Calculated properties

Within LDA, a sheet of BN in P-6m2 (1 layer) is found to have a computed band gap of 4.64 eV. As measured, BN (P-6m2) has an optical gap of 5.83 eV (film, 1 layer, UV-vis absorption).
the (100) NiPtSi2 surface in Pmn21, orthorhombic (3.5 Å thin film) was studied in PBE, where its density of states within about 0.2 eV of the Fermi level equals 0.709 states/eV per atom.
Within PBE+D3(BJ), a neutral Ta self-interstitial in ordered TaW0.5Mo0.5S4 in Pmm2, orthorhombic (24-atom cell, μ_i = μ_i(pure element)) is found to have a formation energy of -0.25 eV.
Within PBEsol+D3(BJ), the (11-20) WZ AsIn surface (4.3 Å thin film) is found to have a computed smallest direct gap of 1.775 eV. In the lab, AsIn (wurtzite, P63mc) shows a band gap of 0.48 eV (nanostructure, 10 K, polarized photocurrent spectroscopy).
Within PBE, Sr4Nb2TiPbO12 in P4/mmm is found to have a volume of 14.5 Å³ per atom.
Within MACE-MPA-0 (machine-learned potential), As2Ga3O12P in C2, monoclinic is found to have a volume of 14.6 Å³ per atom.
Within PBE, the (10-10) hcp Al surface (9.9 Å thin film) is found to have a surface energy of 0.83 J/m². Experimentally, Al (fcc, Fm-3m) has a mean surface energy of 1.169 J/m² (polycrystal, ultrasonic measurement).
the (010) CGe2Sn2 surface in Cm, monoclinic (5.9 Å thin film) was studied in PBE, where its computed smallest direct gap equals 0.395 eV.
Al3As2P in I-4m2, tetragonal was studied in SevenNet-0 (machine-learned potential) (remark: without LO-TO splitting), where its highest zone-center phonon equals 393 cm⁻¹.
Within PBEsol, the (11-20) surface of WC-type NbN in P-6m2 (7.3 Å film) is found to have a surface energy of 3.21 J/m².
Within LDA (VWN), the (110) C2TaTi surface in P4/mmm, tetragonal (13.3 Å thin film) (remark: doubtful: it includes the strain energy of another functional's geometry) is found to have a surface energy of 2.01 J/m².
the (0001) Pt2Si3 surface in P63/mmc, hexagonal (18.0 Å thin film) was studied in PBEsol, where its density of states within about 0.2 eV of the Fermi level equals 0.315 states/eV per atom.
the (001) N3NbTi2 surface in I4/mmm, tetragonal (12.8 Å thin film) was studied in PBEsol, where its mean distance to the nearest neighbour equals 2.074 Å, its distance between the film's outermost nuclei equals 10.84 Å and its shortest distance between two atoms equals 2.000 Å.
InSbSeTe2 in R3m, rhombohedral was studied in PBE+D3(BJ), where its lattice constant a equals 4.175 Å, its lattice constant c equals 28.53 Å, its density equals 6.602 g/cm³, its mean distance to the nearest neighbour equals 2.893 Å and its mean spacing of the layers equals 9.509 Å.
A neutral vanadium vacancy in A15 IrV3 (V-rich environment, 32 atoms per supercell) was studied in r²SCAN, where its formation energy equals 3.39 eV.
Within PBEsol, a neutral O vacancy (site 3 of 4) in ordered Si0.75Ge0.25O2 in C2, monoclinic (48-atom cell, μ_i = μ_i(pure element)) is found to have a formation energy of 5.18 eV.
A (110) thin film of SeZn (approx. thickness 10 Å, S instead of the outermost Se) was studied in revTPSS, where its ionization energy equals 5.76 eV.
the (001) rock-salt MgS surface in Fm-3m, cubic (10.4 Å thin film) was studied in HSE06@PBE, where its computed smallest direct gap equals 4.264 eV.
the (001) CoCu3 surface in C2/c, monoclinic (7.0 Å thin film) was studied in PBE, where its work function equals 4.32 eV.
Within HSE06@PBE, the (11-20) C2Na2Pd surface in P-3m1, trigonal (6.7 Å thin film) is found to have an electron affinity of 3.26 eV.
A neutral B antisite on the N site in B2NP in R3m, rhombohedral (28-atom cell, μ_i = μ_i(pure element)) was studied in PBEsol, where its formation energy equals 2.12 eV.
Neutral interstitial N in hcp Mg in P63/mmc, hexagonal (36-atom supercell) was studied in r²SCAN, where its density of states within about 0.4 eV of the Fermi level equals 0.355 states/eV per atom.
the (10-10) N2TiW surface in P-3m1, trigonal (7.4 Å thin film) was studied in PBE, where its work function equals 4.28 eV.
Within SCAN, CuIrNi in P3m1, trigonal is found to have a magnetic moment of 0.29 μB per atom.
A neutral Se antisite on the Te site in ordered Cd0.25Zn0.75Se0.25S0.25Te0.5 in Cm, monoclinic (32-atom supercell) was studied in r2SCAN+D4, where its computed widest gap near the Fermi level equals 1.218 eV and its computed gap between filled and empty levels equals 1.218 eV.
Within HSE06@PBE, the (001) beta-P4Ru surface (18.6 Å thin film) is found to have a computed band gap of 1.13 eV. Experiment gives bulk P4Ru (h, triclinic, P-1) a band gap of 0.64 eV (powder, 400 to 550 K, thermal gap, twice the resistivity activation energy, resistivity vs temperature).
MgSn3O4 in Amm2 was studied in PBEsol+D3, where its volume equals 16.9 Å³ per atom.
Within PBEsol, the (0001) β-N4Si3 surface in P63/m, hexagonal (4.4 Å thin film) is found to have a surface energy of 3.03 J/m². When N4Si3 (phase not stated) is measured, the mean surface energy is 1.8 J/m² (clean powder surface).
Na6Sn2Zn in C2/m, monoclinic was studied in PBE, where its density of states within about 0.2 eV of the Fermi level equals 0.111 states/eV per atom.
Within PBEsol, the (11-20) hexagonal Cl3CsMg surface in P63/mmc, hexagonal (7.5 Å thin film) is found to have an ionization energy of 6.64 eV.
Within PBE, the (100) t-HfO2 surface (3.5 Å thin film) is found to have a computed smallest direct gap of 3.922 eV. Experimentally, bulk HfO2 (phase not stated) has a smallest direct gap of 5.9 eV.
the (010) Ge2N2O surface in Cmc21, orthorhombic (5.8 Å thin film) was studied in PBE, where its surface energy equals 1.44 J/m².